DFT results

Task: estimate the PBEsol, quasi-harmonic to first order result for SrAg4Cd2 (I4/mmm).
Answer: PBEsol coefficient of linear thermal expansion (CLTE) at 300 K, averaged over the three axes 21.0 ppm/°C, average Grüneisen parameter at 300 K (PBEsol) 2.26 and isochoric thermal pressure coefficient at 300 K calculated with the PBEsol functional 4.48 MPa/K

Q: What does PBEsol, quasi-harmonic to first order give for MoCrC₂ (No. 187)?
A: The PBEsol coefficient of linear thermal expansion (CLTE) at 300 K, averaged over the three axes is 4.2 ppm/°C, the average linear thermal expansion coefficient from 300 to 1000 K calculated with PBEsol is 5.7 ppm/°C and the average Grüneisen parameter at 300 K (PBEsol) is 1.46.

Task: estimate the PBEsol, quasi-harmonic to first order result for δ-Ni₅Ga₃.
Answer: PBEsol coefficient of linear thermal expansion (CLTE) at 300 K, averaged over the three axes 12.7 ppm/°C, average linear thermal expansion coefficient from 300 to 1000 K calculated with PBEsol 13.4 ppm/°C, average Grüneisen parameter at 300 K (PBEsol) 2.06 and isochoric thermal pressure coefficient at 300 K calculated with the PBEsol functional 7.01 MPa/K

Task: estimate the PBEsol, quasi-harmonic to first order result for NaCl-type LaSb.
Answer: PBEsol coefficient of linear thermal expansion (CLTE) at 300 K, averaged over the three axes 9.8 ppm/°C, average linear thermal expansion coefficient from 300 to 1000 K calculated with PBEsol 10.0 ppm/°C and average Grüneisen parameter at 300 K (PBEsol) 1.38

Task: estimate the PBEsol, quasi-harmonic to first order result for MgPdGa (No. 62).
Answer: PBEsol coefficient of linear thermal expansion (CLTE) at 300 K, averaged over the three axes 17.2 ppm/°C, average linear thermal expansion coefficient from 300 to 1000 K calculated with PBEsol 18.0 ppm/°C, average Grüneisen parameter at 300 K (PBEsol) 1.84 and isochoric thermal pressure coefficient at 300 K calculated with the PBEsol functional 4.45 MPa/K

Task: estimate the PBEsol, quasi-harmonic to first order result for Li2BiSe2Br (P-3m1).
Answer: PBEsol coefficient of linear thermal expansion (CLTE) at 300 K, averaged over the three axes 35.6 ppm/°C, average Grüneisen parameter at 300 K (PBEsol) 2.08 and isochoric thermal pressure coefficient at 300 K calculated with the PBEsol functional 3.65 MPa/K

Q: What does PBEsol, quasi-harmonic to first order give for Y₂PaNH₄ (No. 160)?
A: The PBEsol coefficient of linear thermal expansion (CLTE) at 300 K, averaged over the three axes is 6.8 ppm/°C, the average linear thermal expansion coefficient from 300 to 1000 K calculated with PBEsol is 10.2 ppm/°C and the average Grüneisen parameter at 300 K (PBEsol) is 1.21.

Q: What does PBEsol, quasi-harmonic to first order give for MgBe₂P₂ (No. 164)?
A: The PBEsol coefficient of linear thermal expansion (CLTE) at 300 K, averaged over the three axes is 11.1 ppm/°C, the average linear thermal expansion coefficient from 300 to 1000 K calculated with PBEsol is 13.0 ppm/°C, the average Grüneisen parameter at 300 K (PBEsol) is 1.27 and the isochoric thermal pressure coefficient at 300 K calculated with the PBEsol functional is 2.98 MPa/K.

Q: What does PBEsol, quasi-harmonic to first order give for Zr₅PdBi₃ (No. 193)?
A: The PBEsol coefficient of linear thermal expansion (CLTE) at 300 K, averaged over the three axes is 10.8 ppm/°C, the average linear thermal expansion coefficient from 300 to 1000 K calculated with PBEsol is 11.3 ppm/°C, the average Grüneisen parameter at 300 K (PBEsol) is 1.97 and the isochoric thermal pressure coefficient at 300 K calculated with the PBEsol functional is 3.69 MPa/K.

When ZrH2 (I4/mmm) is measured, the linear thermal expansion coefficient is 9.3 10⁻⁶/K (polycrystal, 297 to 573 K, X-ray diffraction).
Q: What does PBEsol, quasi-harmonic to first order give for epsilon-ZrH2 (I4/mmm)?
A: The PBEsol coefficient of linear thermal expansion (CLTE) at 300 K, averaged over the three axes is 6.2 ppm/°C, the average linear thermal expansion coefficient from 300 to 1000 K calculated with PBEsol is 10.6 ppm/°C and the average Grüneisen parameter at 300 K (PBEsol) is 1.29.

When ErPO4 (zircon, I41/amd) is measured, the linear thermal expansion coefficient is 6 10⁻⁶/K (293 to 1273 K, dilatometer).
Task: estimate the PBEsol, quasi-harmonic to first order result for ErPO₄ (No. 63).
Answer: PBEsol coefficient of linear thermal expansion (CLTE) at 300 K, averaged over the three axes 7.4 ppm/°C, average linear thermal expansion coefficient from 300 to 1000 K calculated with PBEsol 8.6 ppm/°C, average Grüneisen parameter at 300 K (PBEsol) 1.16, axial thermal expansivity αa at T = 300 K using the PBEsol functional 7.9 ppm/°C, CTE along b at 300 K (PBEsol) 12.7 ppm/°C and CTE ∥ c at 300 K (PBEsol) 1.7 ppm/°C

Q: What does PBEsol, quasi-harmonic to first order give for TaNiB₂ (No. 62)?
A: The PBEsol coefficient of linear thermal expansion (CLTE) at 300 K, averaged over the three axes is 6.2 ppm/°C, the average linear thermal expansion coefficient from 300 to 1000 K calculated with PBEsol is 7.6 ppm/°C, the average Grüneisen parameter at 300 K (PBEsol) is 1.70 and the isochoric thermal pressure coefficient at 300 K calculated with the PBEsol functional is 5.46 MPa/K.

Task: estimate the PBEsol, quasi-harmonic to first order result for Ni₃Ga₄Al₃ (No. 229).
Answer: PBEsol coefficient of linear thermal expansion (CLTE) at 300 K, averaged over the three axes 12.0 ppm/°C, average linear thermal expansion coefficient from 300 to 1000 K calculated with PBEsol 12.8 ppm/°C, average Grüneisen parameter at 300 K (PBEsol) 1.60 and isochoric thermal pressure coefficient at 300 K calculated with the PBEsol functional 4.29 MPa/K

Q: What does PBEsol, quasi-harmonic to first order give for ZrNbC₂ (No. 166)?
A: The PBEsol coefficient of linear thermal expansion (CLTE) at 300 K, averaged over the three axes is 5.6 ppm/°C, the average linear thermal expansion coefficient from 300 to 1000 K calculated with PBEsol is 6.8 ppm/°C and the average Grüneisen parameter at 300 K (PBEsol) is 1.75.

Q: What does PBEsol, quasi-harmonic to first order give for Zr₃Nb₂Sn₃B (No. 193)?
A: The PBEsol coefficient of linear thermal expansion (CLTE) at 300 K, averaged over the three axes is 7.2 ppm/°C, the average linear thermal expansion coefficient from 300 to 1000 K calculated with PBEsol is 7.7 ppm/°C, the average Grüneisen parameter at 300 K (PBEsol) is 1.53 and the isochoric thermal pressure coefficient at 300 K calculated with the PBEsol functional is 3.12 MPa/K.

Q: What does PBEsol, quasi-harmonic to first order give for TbHg (Pm-3m)?
A: The PBEsol coefficient of linear thermal expansion (CLTE) at 300 K, averaged over the three axes is 13.0 ppm/°C, the average linear thermal expansion coefficient from 300 to 1000 K calculated with PBEsol is 13.0 ppm/°C, the average Grüneisen parameter at 300 K (PBEsol) is 1.66 and the isochoric thermal pressure coefficient at 300 K calculated with the PBEsol functional is 2.84 MPa/K.